Compound	Symmetry	lab value	Functional	Mean atomic volume [Å³/atom]
GaNbO4	P2/c	GaNbO4 (C2): volume 12.59 Å³/atom (diffraction)	AM05	11
cubic AlNbO₄	F4̄3m	-	r2SCAN+D3(BJ)-ATM	24